Computed values

We ran MACE-MPA-0 (machine-learned potential) on monoclinic SnGe2N4 (space group Pm) (-0.75% uniaxial strain along [100]) and found that its energy relative to the unstrained cell is 0.245 meV/atom and its uniaxial stress, positive in tension is -0.739 GPa.

When tetragonal In2GaSb3 (space group I-4m2) is calculated with PET-OMat-S (machine-learned potential), the lowest optical phonon at the zone centre (negative if imaginary) is 35.87 cm⁻¹.

We ran PW91 on BaTaO3 (space group Pm-3m) (remark: doubtful) and found that its density of states within about 0.2 eV of the Fermi level is 0.245 states/eV per atom.

When HfTi3O8 (space group Cmmm) (-1% biaxial strain in the (001) plane) is calculated with DFT (PBEsol), the lattice constant a is 6.485 Å, the lattice constant b is 6.526 Å, the lattice constant c is 6.067 Å, the density is 5.822 g/cm³, the mean distance to the nearest neighbour is 1.957 Å and the shortest distance from Ti to its first shell of neighbours is 1.937 Å.

When cubic BaSrHfTiO6 (space group F-43m) (-0.75% biaxial strain in the (001) plane) is calculated with MACE-MPA-0 (machine-learned potential), the volume is 13.4 Å³ per atom.

We ran MACE-MPA-0 (machine-learned potential) on orthorhombic Mo3WTe8 (space group Imm2) (remark: doubtful: it includes the strain energy of another functional's geometry) and found that its formation energy is -0.25 eV per atom.

We ran MACE-MPA-0 (machine-learned potential) on tetragonal Li2MnCoP2 (space group P-4m2) (+0.5% biaxial strain in the (001) plane) and found that its volume is 13.5 Å³ per atom.

We ran PET-OMat-S (machine-learned potential) on tetragonal WMoO6 (space group P4/mmm) and found that its bulk modulus is 206 GPa.

We ran SevenNet-l3i5 (machine-learned potential) on defect chalcopyrite CdGa2Se4 (-1% biaxial strain in the (001) plane) and found that its volume is 26.9 Å³ per atom. Measurements on unstrained CdGa2Se4 (I-4) find a volume of 25.28 Å³/atom (diffraction).

We ran HSE06 hybrid DFT on KRbAl2Ge2O8 (space group P3) (+3% biaxial strain in the (0001) plane, other dimensions held) and found that its calculated smallest direct gap is 5.212 eV.

When orthorhombic NaLiTa2S6 (space group Cmmm) is calculated with TPSS, the formation energy is -0.89 eV per atom.

When La3YO6 (space group Pm) is calculated with SCAN, the electron effective mass is 1.26 electron masses.

When 4H-SiC is calculated with DFT (PBEsol), the energy relative to the R3m structure is -0.99 meV/atom.

We ran DFT (PBEsol) on CSiO4 (space group I41md) (+2.4% uniaxial strain along [110], other dimensions held) and found that its electron effective mass is 0.46 electron masses.

When anatase-type SnO2 (space group I4_1/amd) is calculated with r2SCAN+D3(BJ) (remark: doubtful: it includes the strain energy of another functional's geometry), the energy relative to the P6222 structure is -482.2 meV/atom.

When monoclinic GeSi2O6 (space group C2) is calculated with r2SCAN meta-GGA, the electron effective mass is 0.52 electron masses.

When tetragonal MnCoPt3Ni3 (space group P-4m2) is calculated with DFT (PBE), the lattice constant a is 3.736 Å, the lattice constant c is 7.548 Å, the density is 13.79 g/cm³ and the mean distance to the nearest neighbour is 2.592 Å.

We ran DFT (PBE) on tetragonal Pb2FeTaO6 (space group P4/mmm) (+1% biaxial strain in the (100) plane) and found that its lattice constant c is 8.330 Å, its density is 9.333 g/cm³, its mean distance to the nearest neighbour is 2.133 Å, its shortest distance from O to its first shell of neighbours is 1.981 Å, its longest distance from O to its first shell of neighbours is 2.158 Å and its strain normal to the (100) plane is -0.617 %.

When a freestanding sheet of Sn3SSe3Te2 is calculated with r2SCAN+rVV10 (remark: doubtful), the electron affinity is 5.56 eV.

We ran rev-vdW-DF2 on fergusonite YNbO4 (space group C2/c) (+2.25% uniaxial strain along [001]) (remark: doubtful) and found that its electron effective mass is 1.43 electron masses.

We ran PBE+D3(BJ) on laitakarite (Bi4Se3) and found that its volume is 29.8 Å³ per atom. Experiment gives it a volume of 30.08 Å³/atom (diffraction).

When hexagonal KCo2In9 (space group P6/mmm) is calculated with optB88-vdW, the density of states within about 0.4 eV of the Fermi level is 0.389 states/eV per atom.

When monoclinic ZrSe2 (space group P2_1/c) is calculated with r2SCAN meta-GGA (remark: doubtful: it includes the strain energy of another functional's geometry), the energy relative to the P42/nmc structure is -182.1 meV/atom.

We ran r2SCAN meta-GGA on trigonal MgCd2ZnS4 (space group P3m1) (+2% uniaxial strain along [1-100]) and found that its hole mass (harmonic mean over directions) is 0.534 m_e, its energy relative to the unstrained cell is 1.530 meV/atom and its uniaxial stress, positive in tension is 1.151 GPa.

When γ′-Fe4N (spins alternating (111) planes) is calculated with DFT (PBEsol) (remark: doubtful: it includes the strain energy of another functional's geometry), the energy relative to the ferromagnetic start is 134.5 meV per Fe atom.

When monoclinic W4SeTe7 (space group Pm) is calculated with r2SCAN+D3(BJ), the volume is 25.5 Å³ per atom.

When rhombohedral TiGa3O6 (space group R3) is calculated with vdW-DF-cx, the calculated band gap is 0.00 eV.

When tetragonal GeSi4C5 (space group I-4m2) is calculated with DFT (PBE), the density is 3.761 g/cm³, the mean distance to the nearest neighbour is 1.907 Å, the lattice constant a is 3.129 Å, the lattice constant c is 22.11 Å and the mean distance from the Ge site to its 4 nearest neighbours is 1.969 Å.

We ran DFT (PBEsol) on LiCa2Ga (space group Fm-3m) and found that its elastic constant C44 is 30.22 GPa, its Poisson's ratio (Hill average) is 0.203, its longitudinal speed of sound in a polycrystal is 4.885 km/s, its transverse speed of sound in a polycrystal is 2.983 km/s and its elastic Debye temperature is 333.1 K.

When tetragonal Ba2HgFeS4 (space group P4/mmm) (-1% biaxial strain in the (110) plane) is calculated with DFT (PBEsol), the lattice constant a is 4.529 Å, the lattice constant c is 10.48 Å, the density is 5.092 g/cm³, the mean distance to the nearest neighbour is 2.510 Å, the shortest distance from S to its first shell of neighbours is 2.265 Å and the longest distance from S to its first shell of neighbours is 2.363 Å.

We ran DFT (PBEsol) on CoAu2Ag (space group C2/m) and found that its volume is 15.5 Å³ per atom.

We ran PET-OMat-S (machine-learned potential) on rhombohedral YSc2In2N5 (space group R-3m) and found that its formation energy is -1.01 eV per atom.